Simulation summary

Q: What does MACE-MPA-0 (machine-learned potential) give for VTi2Si2C5 [P3m1] (-1.5% biaxial strain in the (11-20) plane)?
A: The E_strained − E_unstrained is 4.039 meV per atom and the ⟨σ_∥⟩ (tension positive) is -3.640 GPa.

Q: What does GW (G0W0@HSE06) give for monoclinic Ba2BiTaO6 (-0.75% axial strain in the [001] direction)?
A: The theoretical minimum direct energy gap is 3.887 eV and the median optical excitation energy is 8.355 eV.
In experiments on Ba2BiTaO6 (R-3), the band gap is 3.2 eV (film, 40 nm, optical absorption).